DFT results

crystal  symmetry  system  theory  remark  result  observed
Rb₂CdPbTe₄  I4̄2m  -  r²SCAN  doubtful: two programs disagree under PBEsol  Poisson's ratio (Hill average) 0.269; transverse speed of sound in a polycrystal 1.290 km/s; elastic Debye temperature 127.3 K  -
GaAl₇P₂As₆  Pm  -  GFN1-xTB (tight binding)  -  volume 21.7 Å³ per atom  -
MgNi₂O₃  C2/m  -  GAM  -  magnetic moment 0.67 μB per atom  -
Au₃InBi  P3m1  -  r²SCAN  -  lattice constant a 4.652 Å; lattice constant c 6.185 Å; density 13.10 g/cm³; mean distance to the nearest neighbour 2.806 Å; shortest distance from Au to its first shell of neighbours 2.758 Å; longest distance from Au to its first shell of neighbours 3.592 Å  -
CoPt₃  Pm3̄m  biaxial ε_∥ = +2%, (110) plane  MEAM (force field)  -  energy relative to the unstrained cell 12.19 meV/atom; mean in-plane stress, positive in tension 6.740 GPa  -
ordered Sn₀.₅Ge₀.₅Se  C2/m  -  PET-OMAD-S (machine-learned potential)  -  volume 23.8 Å³ per atom  -
CoInAl2  Cmcm  -  MACE-MPA-0 (machine-learned potential)  doubtful: it relaxed to a cell whose proportions differ from the given one's by over 8%  bulk modulus 101 GPa  -
SrCuSb  P4/nmm  -  DFT-LDA  doubtful: differences from other cells or methods may come from unequal k-meshes, smearings or other settings  shear modulus (Hill average) 31.15 GPa; Young's modulus (Hill average) 79.46 GPa; elastic constant C11 106.5 GPa; elastic constant C12 31.27 GPa; elastic constant C13 40.46 GPa; elastic constant C33 93.55 GPa  SrCuSb (P63/mmc): shear modulus 35 GPa (polycrystal, 99% dense, 295 K, sing-around ultrasonics), Young's modulus 85 GPa (polycrystal, 99% dense, 295 K, sing-around ultrasonics)
FeCoNi₅  R3m  -  GGA-PBEsol  -  volume 10.5 Å³ per atom  -
Ta₃Co₅  Cmmm  P = 8 GPa  HSE  -  density of states within about 0.2 eV of the Fermi level 0.337 states/eV per atom  -
La₅BiSe₄  I4/m  -  PET-OMat-S (machine-learned potential)  -  lowest optical phonon at the zone centre (negative if imaginary) 49.06 cm⁻¹  -
CeCoGeH  P4/nmm  biaxial ε_∥ = -2.4%, (110) plane  DFT-LDA  -  energy relative to the unstrained cell 10.78 meV/atom; mean in-plane stress, positive in tension -5.406 GPa  -
ZrPd₈  I4/mmm  -  EAM (force field)  without LO-TO splitting  highest zone-center phonon 211 cm⁻¹  -
In₃Al₂P₃Sb₂  Imm2  uniaxial [100] strain of +1%, laterally clamped  HSE  -  computed smallest direct gap 1.068 eV  -
NiTlTe  C2/m  -  r²SCAN  -  mean distance from the Te site to its 3 nearest neighbours 2.514 Å  -
Fe2CoNi  P4/mmm  -3% biaxial strain in the (110) plane  GGA-PBEsol  -  lattice constant a 2.864 Å; lattice constant c 5.147 Å; density 9.031 g/cm³; mean distance to the nearest neighbour 2.355 Å; shortest distance from Fe to its first shell of neighbours 2.354 Å; longest distance from Fe to its first shell of neighbours 2.864 Å  -
Hg₃ZnSTe₃  R3m  -  Stillinger-Weber (force field)  -  lowest optical phonon at the zone centre (negative if imaginary) 27.49 cm⁻¹  -
Hf₃Mn₂Ag  P4/mmm  -  HSE  -  formation energy 0.32 eV per atom  -
Al3GaN3P  Cm  -  PET-MAD-S 1.6 (machine-learned potential)  -  volume 12.7 Å³ per atom  -
Mg2Sc3MnS8  R-3m  at 3 GPa  PET-OMat-S (machine-learned potential)  -  volume 20.4 Å³ per atom  -
Co₂Pd₃Ni₃  Pm  -  PET-OMat-S (machine-learned potential)  -  lowest optical phonon at the zone centre (negative if imaginary) 113.9 cm⁻¹  -
Mg₂Fe₃Ga  R3̄m  -  SevenNet-l3i5 (machine-learned potential)  -  elastic constant C44 38.21 GPa; Poisson's ratio (Hill average) 0.295; longitudinal speed of sound in a polycrystal 5.150 km/s; transverse speed of sound in a polycrystal 2.776 km/s; elastic Debye temperature 377.8 K  -
Ag₅Au₂  I4/mmm  biaxial ε_∥ = -1%, (100) plane  r²SCAN  -  energy relative to the unstrained cell 2.127 meV/atom; mean in-plane stress, positive in tension -1.969 GPa  -
Zn₂Fe₃Ge  R3̄m  ↑↑ spin arrangement  GGA-PBEsol  -  volume 12.8 Å³ per atom  -